Calculated properties

Calculations on monoclinic Hf2HgBBi2 (C2/m) with DFT (PBEsol) yield a volume per atom of 23.3 Å3/atom. With r2SCAN meta-GGA, we obtain for Y2Al25N27 (Imm2) a volume per atom of 10.9 Å3/atom. With r2SCAN+rVV10, we obtain for tetragonal Be2TeSe (I-42d) a volume per atom of 19.6 Å3/atom. With r2SCAN meta-GGA, we obtain for KBa3BiTe2 (Cc) a volume per atom of 41.8 Å3/atom. Calculations on cubic MgPtCd (F-43m) with r2SCAN meta-GGA yield a volume per atom of 20.9 Å3/atom. Calculations on CoMnO2 (I-42d) with r2SCAN+U yield a volume per atom of 12.5 Å3/atom. Calculations on monoclinic TlIn2AlS4 (C2/c) with r2SCAN meta-GGA yield a volume per atom of 27.1 Å3/atom. Experimentally, BaF2 (Fm-3m) has a volume of 19.86 Å³/atom (diffraction). With r2SCAN meta-GGA, we obtain for BaF2 (P4/nmm) a volume per atom of 18.1 Å3/atom. With r2SCAN meta-GGA, we obtain for TaVNi (Cmcm) a volume per atom of 13.9 Å3/atom. In the lab, SrZnO2 (Pnma) shows a volume of 13.90 Å³/atom (diffraction). With r2SCAN meta-GGA, we obtain for tetragonal SrZnO2 (P4/mmm) a volume per atom of 13.8 Å3/atom. With r2SCAN meta-GGA, we obtain for orthorhombic CdZrO3 (Pna21) a volume per atom of 12.6 Å3/atom. Calculations on trigonal CaMg2N2 (P-3m1) with r2SCAN meta-GGA yield a volume per atom of 13.1 Å3/atom. Calculations on rhombohedral CaPaBi2 (R-3m) with r2SCAN meta-GGA yield a volume per atom of 34.0 Å3/atom. With r2SCAN meta-GGA, we obtain for tetragonal CuZn2AlTe4 (I-42m) a volume per atom of 28.0 Å3/atom. With r2SCAN meta-GGA, we obtain for KBiNiO3 (P21/m) a volume per atom of 16.2 Å3/atom. With r2SCAN meta-GGA, we obtain for trigonal NaSc2Ti4Nb4N11 (P-3m1) a volume per atom of 10.5 Å3/atom. Calculations on orthorhombic NiTi11O24 (Pmma) with r2SCAN+U yield a volume per atom of 10.3 Å3/atom. With r2SCAN+rVV10, we obtain for hexagonal BaAgC4 (P6/mmm) a volume per atom of 16.8 Å3/atom. As measured, GeS2 (I-42d) has a volume of 22.88 Å³/atom (diffraction). Calculations on tetragonal GeS2 (I-42d) with r2SCAN meta-GGA yield a volume per atom of 24.3 Å3/atom. Calculations on AgMg2GaS4 (I-42m) with r2SCANh yield a volume per atom of 22.1 Å3/atom. Calculations on Ca4Bi9CdSbO30 (P3) with HSEsol yield a volume per atom of 14.0 Å3/atom. Calculations on rhombohedral Ga6Al7SbAs14 (R3) (spin-unpolarized) with r2SCANh yield a volume per atom of 23.4 Å3/atom. Calculations on YHO (Pnma) with r2SCAN meta-GGA yield a volume per atom of 12.5 Å3/atom. With r2SCAN meta-GGA, we obtain for hexagonal Hf3Ta3N8 (P-6) a volume per atom of 13.9 Å3/atom. Calculations on Ti2Si (I4/mcm) with DFT (PBEsol) yield a volume per atom of 15.1 Å3/atom. When Co2Mn3O8 (Pmn21) is measured, the volume is 10.16 Å³/atom (diffraction). With r2SCAN+U, we obtain for Co2Mn3O8 (P4332) a volume per atom of 10.6 Å3/atom. Calculations on BeAl2GeAs4 (I-4) with r2SCAN+rVV10 yield a volume per atom of 21.2 Å3/atom. With HSE06 hybrid DFT, we obtain for orthorhombic Li3Cu2AlSi2S8 (Pma2) a volume per atom of 18.9 Å3/atom. Calculations on trigonal CrSe2 (P-3m1) with r2SCAN meta-GGA yield a volume per atom of 20.9 Å3/atom. Calculations on monoclinic Cs4Bi2O5 (C2/m) with r2SCAN+rVV10 yield a volume per atom of 26.0 Å3/atom. Calculations on ScHf2IrGe2 (Cmcm) with r2SCAN meta-GGA yield a volume per atom of 18.6 Å3/atom. With r2SCAN+rVV10, we obtain for monoclinic Sr2BiInO6 (P21/c) a volume per atom of 14.1 Å3/atom.